DFT results

According to r2SCAN+U+rVV10, Cl5MnPb (space group C2/c) has an energy above the convex hull of 49 meV per atom, a crystallographic density Dx of 3.95 g/cm3 and a SOC-corrected formation energy of -1.217 eV atom⁻¹.
According to DFT (r2SCAN), Co4Ga9Y11 (space group Cmmm) has an yttrium 4d occupation number per atom of 2.2, an occupied Y 4d band centre relative to EF of -2.01 eV, a cobalt 3d occupation number per atom of 7.9, an occupied Co 3d band centre relative to EF of -1.62 eV, a gallium 4s occupation number per atom of 1.2 and an occupied Ga 4s band centre relative to EF of -6.39 eV.
At the DFT (r2SCAN) level, Co3ZnIn2 (space group P4/mmm) shows a magnetic moment per atom of 0.00 μ_B/atom.
At the DFT (r2SCAN) level, tau-boride B6Ni21Ta2 (remark: metallic, and in good metals electrons carry most of the heat) shows a ratio of bulk to shear moduli (K/G) of 2.60, a longitudinal elastic wave velocity (vl) of 6.38 km s⁻¹, a speed of sound (transverse waves) of 3.22 km s⁻¹, an average acoustic velocity of 3.61 km s⁻¹, a TD of 503 K and a κL,min of 1.6 W/(m·K).
At the r2SCAN+rVV10 level, BrCl2In (space group P-1) shows an effective electron mass at 11° to the [11−1] direction of 0.47 m0, an effective electron mass at 14° to the [1−11] direction of 0.54 m0 and an effective electron mass at 12° to the [111] direction of 0.57 m0.
According to r2SCAN shifted to the HSE06 gap, Cu2O (space group I41/amd) has a n∞ of 3.27, an ε∞ of 10.7, an index of refraction at 589 nm of 4.39, a long-wavelength Δn of 0.330, an optical birefringence at 589 nm of 1.409 and a direct-transition absorption onset at α = 1 × 10⁴ cm⁻¹ of 1.49 eV. As measured, Cu2O (Pn-3m) has an electronic permittivity of 6.2 (298 K). As measured, Cu2O (cuprite, Pn-3m) has a refractive index of 2.84 (single crystal, at 589 nm).
According to r2SCAN+rVV10, Pd2Se3Zr (space group P21/m) has a bare Drude plasma energy of 2.58 eV, a minimum principal-axis bare plasma energy ħω_p,min of 1.36 eV, a lowest plasmon frequency of 18.29 eV, a solar-weighted absorptance of an optically thick sample of 62 %, a visible light transmittance of a 10 nm film of 50 % and a width of the photon-energy range with hyperbolic dispersion of 0.00 eV.
At the DFT (r2SCAN) level, Bi2BrO4Sm (space group P4/mmm) shows a mean Bader atomic volume of samarium of 14.7 Å³, a mean Bader atomic volume of bismuth of 20.4 Å³, a mean Bader atomic volume of oxygen of 13.5 Å³ and a mean Bader atomic volume of bromine of 33.3 Å³.
At the DFT (r2SCAN) level, AsCu2Se3 (space group Fdd2) shows a zz component of the As electric-field-gradient tensor in its principal axis system of -9.67 ×10²¹ V/m², an As quadrupolar asymmetry parameter ηQ of 0.08, an As quadrupolar coupling constant CQ (absolute value) of 72.7 MHz and a max. NQR freq. (As) of 36.4 MHz.
At the r2SCAN+rVV10 level, C20H15BrO3S (space group P21) shows a carbon 2p occupation number per atom of 2.7, an occupied C 2p band center relative to the valence band maximum of -5.06 eV, a hydrogen 1s occupation number per atom of 0.7, an occupied H 1s band center relative to the valence band maximum of -5.72 eV, an oxygen 2p occupation number per atom of 4.3 and an occupied O 2p band center relative to the valence band maximum of -4.30 eV.
At the DFT (r2SCAN) level, Li5O6Pu (space group C2/m) shows a volume per atom of 9.4 A^3/atom.
According to DFT (r2SCAN), Li3ErY2Se6 (space group C2/m) has an electron effective mass of 0.46 m0.
According to DFT (r2SCAN), DyTi2Ga4 (space group I4/mmm) has an elastic constant C11 of 200 GPa, an elastic constant C12 of 81.4 GPa, an elastic constant C13 of 50.2 GPa, an elastic constant C33 of 173 GPa, an elastic constant C44 of 46.7 GPa and an elastic constant C66 of 98.5 GPa.
At the DFT (r2SCAN) level, Ge3N4 (space group I-43d) shows a mean Bader atomic volume of germanium of 8.4 Å³ and a mean Bader atomic volume of nitrogen of 13.4 Å³.
At the DFT (r2SCAN) level, FeGaRh2 (space group Fm-3m) shows a ΔEf of -0.55 eV atom⁻¹.
At the hybrid DFT (HSE06) level, Ca7N6Sn (space group Ibam) shows a calculated bandgap energy of 2.09 eV.
According to DFT (r2SCAN), Rh2SnZn (space group P4/mmm) has a bare Drude plasma energy of 4.86 eV, a minimum principal-axis bare plasma energy ħω_p,min of 4.23 eV, a lowest plasmon frequency of 17.99 eV, a solar-weighted absorptance of an optically thick sample of 45 %, a visible light transmittance of a 10 nm film of 30 % and a width of the photon-energy range with hyperbolic dispersion of 0.00 eV.
According to DFT (r2SCAN), Ca2Pt4AlSi3 (space group P-4m2) (remark: elastically unstable) has a crystallographic density Dx of 9.18 g/cm3.
According to r2SCAN+U+rVV10 shifted to the HSE06 gap, F6Fe (space group C2/c) has a direct-transition absorption onset at α = 1 × 10⁴ cm⁻¹ of 2.98 eV, a calculated onset–gap separation (E_onset − E_gap) of 0.05 eV, a direct-transition absorption onset at α = 10 × 10⁴ cm⁻¹ of 3.38 eV, an α at 589 nm (direct transitions only) of 0.00 per μm and a limiting efficiency of a 0.5-micrometre-thick solar cell based on the direct absorption spectrum of 4.0 %.
According to DFT (r2SCAN), Sr2Pt3 (space group Cmce) has a zz component of the Sr electric-field-gradient tensor in its principal axis system of -4.61 ×10²¹ V/m², a Sr quadrupolar asymmetry parameter ηQ of 0.36, a Sr quadrupolar coupling constant CQ (absolute value) of 34.0 MHz and a max. NQR freq. (Sr) of 5.61 MHz.
At the r2SCAN+rVV10 level, C15H9NO6 (space group P-1) shows a carbon 2p occupation number per atom of 2.6, an occupied C 2p band center relative to the valence band maximum of -5.13 eV, a hydrogen 1s occupation number per atom of 0.6, an occupied H 1s band center relative to the valence band maximum of -6.30 eV, an oxygen 2p occupation number per atom of 4.4 and an occupied O 2p band center relative to the valence band maximum of -4.58 eV.
At the DFT (r2SCAN) level, AuCaScSn (space group F-43m) shows a Ca-3d N(EF) per eV per Ca atom of 0.39, a Sc-3d N(EF) per eV per Sc atom of 0.89, an Au-5d N(EF) per eV per Au atom of 0.046, a Sn-5s N(EF) per eV per Sn atom of 0.022 and a Sn-5p N(EF) per eV per Sn atom of 0.15.
At the DFT (r2SCAN) level, BiBrO2Pb (space group Cmcm) shows a zz component of the O electric-field-gradient tensor in its principal axis system of -3.26 ×10²¹ V/m², an O quadrupolar asymmetry parameter ηQ of 0.93, an O quadrupolar coupling constant CQ (absolute value) of 2.02 MHz, a max. NQR freq. (O) of 0.540 MHz, a zz component of the Br electric-field-gradient tensor in its principal axis system of 2.73 ×10²¹ V/m² and a Br quadrupolar asymmetry parameter ηQ of 0.01.
According to DFT (r2SCAN), O4TiZr (space group C2/m) has a r2SCAN band gap without spin-orbit coupling of 3.57 eV. Measurements on O4TiZr (alloy, Pbcn) find a band gap of 3.65 eV (diffuse reflectance at room temperature).